How well do first-principles methods describe Sr7Au3 (P63mc)?

Lattice constant a: experiment: 11.07 Å (diffraction) | calculated: r²SCAN 11.09 Å
Volume: experiment: 38.00 Å³/atom (diffraction) | calculated: GGA-PBE 38.85 Å³/atom; r2SCAN+rVV10 37.67 Å³/atom; r²SCAN 38.53 Å³/atom
Lattice constant c: experiment: 7.161 Å (diffraction) | calculated: r²SCAN 7.237 Å